{"formula": "FePdPtAu5", "sg": "#25", "xc": "GGA-PBEsol", "remark": "not the ground state; without LO-TO splitting", "highest Γ-point phonon frequency [cm-1]": 190}
{"formula": "NbVRu3Si2", "sg": "#160", "xc": "PET-OMAD-S (machine-learned potential)", "remark": "without LO-TO splitting", "highest Γ-point phonon frequency [cm-1]": 339}
{"formula": "CdSn4Te5", "sg": "#139", "xc": "PET-MAD-S 1.6 (machine-learned potential)", "remark": "without LO-TO splitting", "highest Γ-point phonon frequency [cm-1]": 120}
{"formula": "C10H9NO2", "sg": "#4", "xc": "PET-OMAD-S+D3(BJ) (machine-learned potential)", "remark": "without LO-TO splitting", "highest Γ-point phonon frequency [cm-1]": 3114}
{"formula": "BaAgInGa2", "sg": "Imm2", "xc": "SevenNet-l3i5 (machine-learned potential)", "remark": "without LO-TO splitting", "highest Γ-point phonon frequency [cm-1]": 165}
{"formula": "MgCdZnHgS4", "sg": "#25", "xc": "PET-OMAD-S (machine-learned potential)", "remark": "without LO-TO splitting", "highest Γ-point phonon frequency [cm-1]": 365}
{"formula": "Al4PAs3", "sg": "Amm2", "xc": "PET-OMAD-S+D3(BJ) (machine-learned potential)", "remark": "without LO-TO splitting", "highest Γ-point phonon frequency [cm-1]": 412}
{"formula": "Ta4Pd", "sg": "I4/m", "xc": "HSE", "remark": "without LO-TO splitting", "highest Γ-point phonon frequency [cm-1]": 185}
{"formula": "Ti2Ag5", "sg": "#139", "xc": "EAM (force field)", "remark": "without LO-TO splitting", "highest Γ-point phonon frequency [cm-1]": 257}
{"formula": "carbon dioxide", "sg": "#136", "case": "at 1 gigapascals", "xc": "SevenNet-l3i5+D3(BJ) (machine-learned potential)", "remark": "without LO-TO splitting", "highest Γ-point phonon frequency [cm-1]": 2312, "experiment": "CO2 (alpha-CO2 (cubic), Pa-3): highest zone-centre phonon = 2344 cm⁻¹ (film, 65 K, infrared transmission spectroscopy)"}
{"formula": "PtAu3Pd3Al", "sg": "#15", "xc": "PET-OMat-S (machine-learned potential)", "remark": "without LO-TO splitting", "highest Γ-point phonon frequency [cm-1]": 221}
{"formula": "SrAuGe3", "sg": "#107", "xc": "HSE", "remark": "without LO-TO splitting", "highest Γ-point phonon frequency [cm-1]": 222}
{"formula": "Pb2Hg3SeTe4", "sg": "#71", "xc": "SevenNet-0 (machine-learned potential)", "remark": "without LO-TO splitting", "highest Γ-point phonon frequency [cm-1]": 122}
{"formula": "IrSF", "sg": "#156", "xc": "PET-MAD-S 1.6+D3(BJ) (machine-learned potential)", "remark": "without LO-TO splitting", "highest Γ-point phonon frequency [cm-1]": 437}
{"formula": "C4HClN2S2", "sg": "#14", "xc": "PET-OMat-S+D3(BJ) (machine-learned potential)", "remark": "without LO-TO splitting", "highest Γ-point phonon frequency [cm-1]": 3111}
{"formula": "Lu4FeZn3", "sg": "#123", "xc": "r²SCAN", "remark": "without LO-TO splitting", "highest Γ-point phonon frequency [cm-1]": 188}